## tetragonal LaTaN2Se in P4mm
PET-OMat-S (machine-learned potential) results
lowest ω_opt(Γ) (< 0 if imaginary): 92.36 cm^-1
lattice thermal conductivity at 300 K, averaged over x, y and z: 9.543 W m-1 K-1
in-plane (⊥ c) lattice thermal conductivity at 300 K: 12.54 W m-1 K-1
c-axis phonon thermal conductivity κph at T = 300 K: 3.552 W m-1 K-1
isotropic average of the lattice thermal conductivity tensor at 300 K in the absence of isotopic disorder: 9.645 W m-1 K-1

## WVGe2Si2 in Amm2
HSE06 results
calculated electronic band gap: 0.00 eV

## rhombohedral Cs3PS3 in R3m
HSE06 results
calculated electronic band gap: 3.31 eV

## LaNi2P2 in I4/mmm
PBEsol results
atomic volume: 14.9 Å³ per atom
experiment: volume = 15.47 Å³/atom (diffraction)

## rhombohedral ZnHgTi2O6 in R3
BLYP results
hole eff. mass (directional harmonic avg.): 1.637 m0
Voigt–Reuss–Hill shear modulus: 30.72 GPa
Young's modulus E in the Hill approximation: 85.20 GPa
highest phonon frequency at q = 0 for the cell used in the calculation: 660.3 cm^-1
VRH Poisson's ratio: 0.387
vL (polycrystal): 5.141 km/s

## SrZn4Pd in P-6m2
HSE06 results
bulk modulus B0: 64 GPa

## rhombohedral LiAlSn2O6 in R3
r²SCAN results
mean clamped-ion dielectric constant: 3.732
directionally averaged long-wavelength refractive index: 1.932
ne − no: -0.009

## cubic LaPt3 in Pm-3m
r²SCAN results
electrical resistivity at 300 K: 13.4 μΩ·cm

## orthorhombic SrSnO3 in Imma
LC-ωPBE results
atomic volume: 13.1 Å³ per atom
experiment: SrSnO3 (Pnma): volume = 13.07 Å³/atom (diffraction)

## trigonal AgCu2Al3 in P-3m1
HSE06 results
calculated electronic band gap: 0.00 eV

## trigonal Mg2Zn4Se5Te in P3m1
HSE06 results
calculated direct gap Eg,dir: 1.636 eV
hole eff. mass (directional harmonic avg.): 0.342 m0

## trigonal LiGaSe2 in P3m1
HSE06 results
remark: doubtful: it includes the strain energy of another functional's geometry
formation energy from the elements: -0.93 eV/atom

## tetragonal CaZnGa2Al in I-4m2, (001) biaxial strain, ε = +3%
PET-OMAD-S (machine-learned potential) results
strain-induced change in total energy: 11.06 meV atom⁻¹
mean biaxial stress (tension positive): 2.918 GPa

## tetragonal Sc3Ir2Ga in P4/mmm
HSE06 results
lowest ω_opt(Γ) (< 0 if imaginary): 88.92 cm^-1

## tetragonal Ir2AgAuSn8 in I4/mmm, +4.5% shear, axes [001] and [100]
MACE-MPA-0 (machine-learned potential) results
lowest ω_opt(Γ) (< 0 if imaginary): 53.96 cm^-1

## tetragonal LuCo2 in I41/amd
HSE06 results
calculated electronic band gap: 0.00 eV
experiment: LuCo2 (Fd-3m): band gap = 0 eV (a metal, no gap)

## orthorhombic Tl3H2F in Immm, at 1.5 gigapascals
HSE06 results
atomic volume: 19.9 Å³ per atom

## tetragonal Sr2CaCu in P4mm, at the lattice parameters of Sr2CaAu
HISS results
remark: doubtful
density of states N(E) averaged over approximately EF ± 0.2 eV: 0.865 states/eV per atom
avg. Fermi velocity vF: 3.039 10⁵ m/s

## beta-Ti3Au in Pm-3n
r²SCAN results
electrical resistivity at 300 K: 43.2 μΩ·cm

## triclinic Ca2V2O7 in P-1, (001) biaxial strain, ε = +2%
PBEsol results
atomic volume: 13.3 Å³ per atom

## cubic HfTaNbAu in F-43m
r²SCAN results
atomic volume: 18.3 Å³ per atom

## tetragonal PdPtAl4 in P4/mmm
WC results
remark: doubtful: it includes the strain energy of another functional's geometry
mixing energy relative to PdAl2 and PtAl2 in the Fm-3m structure: 2.123 meV atom⁻¹

## tetragonal Ag2HgSiSe4 in I-42m
PBEsol results
lowest ω_opt(Γ) (< 0 if imaginary): 18.13 cm^-1

## rhombohedral In3Ga2B2As7 in R3m
GFN1-xTB (tight binding) results
lowest ω_opt(Γ) (< 0 if imaginary): -46.80 cm^-1